Simulation summary

Within GGA-PBEsol, monoclinic PdAuSn6Bi2 (P2) (under biaxial strain of +1.2% in the (100) plane) (remark: doubtful) is found to have a density of states within about 0.2 eV of the Fermi level of 0.385 states/eV per atom.

HfMoS4 (Pm) (on the lattice of WMoS4) was studied in LDA, where its density of states within about 0.2 eV of the Fermi level equals 0.508 states/eV per atom.

tetragonal Sb2S2Te (I4/mmm) (at p = 8 GPa) was studied in GGA-PBEsol (remark: doubtful), where its density of states within about 0.2 eV of the Fermi level equals 0.113 states/eV per atom.

tetragonal TiMoRh3Co3 (P4mm) (under biaxial strain of +1.6% in the (001) plane, other dimensions fixed) was studied in LDA, where its density of states within about 0.2 eV of the Fermi level equals 0.894 states/eV per atom.

rhombohedral Ge5Si2C3 (R3m) was studied in r²SCAN, where its density of states within about 0.2 eV of the Fermi level equals 0.159 states/eV per atom.

CoSb2 (Pnnm) was studied in WC, where its density of states within about 0.2 eV of the Fermi level equals 0.311 states/eV per atom.

antiperovskite Mn3PdN was studied in GGA-PBE (remark: not the ground state), where its density of states within about 0.2 eV of the Fermi level equals 0.830 states/eV per atom, its spin polarisation near the Fermi level equals 7.14 % and its largest spin moment on one atom equals 2.731 μB.

Within GGA-PBE, hexagonal CsLaTi2S6 (P-6m2) is found to have a density of states within about 0.2 eV of the Fermi level of 0.271 states/eV per atom.

Within GGA-PBE, hexagonal NiBNP (P-6m2) (under biaxial strain of +2.4% in the (0001) plane) is found to have a density of states within about 0.2 eV of the Fermi level of 0.577 states/eV per atom.

Within GGA-PBE, EuTiO3 (Pm-3m) (+2% uniaxial strain along [110]) (remark: doubtful) is found to have a density of states within about 0.2 eV of the Fermi level of 0.787 states/eV per atom and a spin polarisation near the Fermi level of 73.74 %.

tetragonal SnGeN2 (I-42d) (at p = 3 GPa) was studied in LDA, where its density of states within about 0.2 eV of the Fermi level equals 0.023 states/eV per atom.

monoclinic Pt2Ni2GeSi3 (Pm) was studied in GGA-PBEsol, where its density of states within about 0.2 eV of the Fermi level equals 0.253 states/eV per atom.

orthorhombic WMoN2 (Imm2) (+1% uniaxial strain parallel to [100]) was studied in r²SCAN (remark: doubtful: the average over energy may be far from the value at the Fermi level itself, and can even change the other way), where its density of states within about 0.2 eV of the Fermi level equals 0.410 states/eV per atom.

hexagonal TaMoSe4 (P-6m2) was studied in LDA, where its density of states within about 0.2 eV of the Fermi level equals 0.443 states/eV per atom.

Within GGA-PBEsol, rhombohedral SrSc2NbO6 (R32) is found to have a density of states within about 0.2 eV of the Fermi level of 0.490 states/eV per atom.

CaCu5-type LaCo5 was studied in GGA-PBE, where its density of states within about 0.2 eV of the Fermi level equals 1.649 states/eV per atom, its spin polarisation near the Fermi level equals -81.32 % and its largest spin moment on one atom equals 1.558 μB. Measurements on it find an ordered moment of 1.6 μB (for Co, 293 K, time-of-flight neutron powder diffraction).

Within GGA-PBE, hexagonal VMoN2 (P63/mmc) (under biaxial strain of -0.8% in the (0001) plane) is found to have a density of states within about 0.2 eV of the Fermi level of 0.297 states/eV per atom, an energy relative to the unstrained cell of 2.776 meV/atom and a mean in-plane stress, positive in tension of -5.959 GPa.

monoclinic PtGeNi2Si4 (Pm) (with the lattice vectors of PtPdNi2Si4) was studied in LDA, where its density of states within about 0.2 eV of the Fermi level equals 0.426 states/eV per atom.

Within GGA-PBE, tetragonal Fe6PtGe (P4/mmm) (ε = -2.4% along [001], all other strain components zero) is found to have a density of states within about 0.2 eV of the Fermi level of 0.745 states/eV per atom, a spin polarisation near the Fermi level of -22.77 %, a largest spin moment on one atom of 2.567 μB, an energy relative to the unstrained cell of 4.449 meV/atom and a uniaxial stress, positive in tension of -4.824 GPa.

hexagonal LiCaGa (P-6m2) (under biaxial strain of -0.8% in the (0001) plane) was studied in r²SCAN, where its density of states within about 0.2 eV of the Fermi level equals 0.768 states/eV per atom, its energy relative to the unstrained cell equals 0.867 meV/atom and its mean in-plane stress, positive in tension equals -0.699 GPa.

hexagonal HfN (P63/mmc) (with the lattice vectors of NbN) was studied in GGA-PBE, where its density of states within about 0.2 eV of the Fermi level equals 0.298 states/eV per atom and its mean Fermi velocity equals 5.353 10⁵ m/s.

Within optB88-vdW, orthorhombic LuNbZr2H6 (Amm2) (at p = 1.5 GPa) is found to have a density of states within about 0.2 eV of the Fermi level of 0.527 states/eV per atom.

Within PBE+D3(BJ), rhombohedral Ba2N (R-3m) is found to have a density of states within about 0.2 eV of the Fermi level of 0.635 states/eV per atom and a mean Fermi velocity of 2.806 10⁵ m/s.

Within r²SCAN, monoclinic Ti3IrSi4 (Pm) (-1% uniaxial strain parallel to [001]) is found to have a density of states within about 0.2 eV of the Fermi level of 0.476 states/eV per atom.